SrYPtGa (Amm2) by r²SCAN -> volume 26.2 Å3/atom
alpha-Ta2C (P-3m1), -0.8% biaxial strain in the (11-20) plane by MACE-MPA-0 (machine-learned potential) -> volume 13.7 Å3/atom; vs lab value: unstrained Ta2C (P-3m1): volume 13.77 Å³/atom (293 K, diffraction)
chalcopyrite ZnSiAs2, at 1.5 gigapascals by HSE -> volume 21.2 Å3/atom
wurtzite CdSe (P63mc), at 2 GPa by GGA-PBEsol -> volume 27.2 Å3/atom; vs lab value: CdSe (P63mc) at ambient pressure: volume 28.05 Å³/atom (diffraction)
MgZn2Se3 (#8) by GGA-PBEsol -> volume 23.6 Å3/atom
BaCu3O4 (#65), +2% equibiaxial strain in (010) by GGA-PBEsol -> volume 15.1 Å3/atom; vs lab value: unstrained BaCu3O4 (Cmmm): volume 14.80 Å³/atom (diffraction)
Zr2AuZn (Pmmm) by GGA-PBEsol -> volume 18.4 Å3/atom
Zn2Cd2SeTe3 (#38) by HISS+SOC -> volume 30.0 Å3/atom
Li6S2Se (I4/mmm), +1.5% biaxial strain in the (001) plane by optB88-vdW -> volume 16.5 Å3/atom
Pd3Se2 (#155) by HSEsol -> volume 18.1 Å3/atom
Cu3AgGe2S4Te2 (#1) by SG4 -> volume 21.2 Å3/atom
Pd3Si (#12) by r²SCAN -> volume 14.5 Å3/atom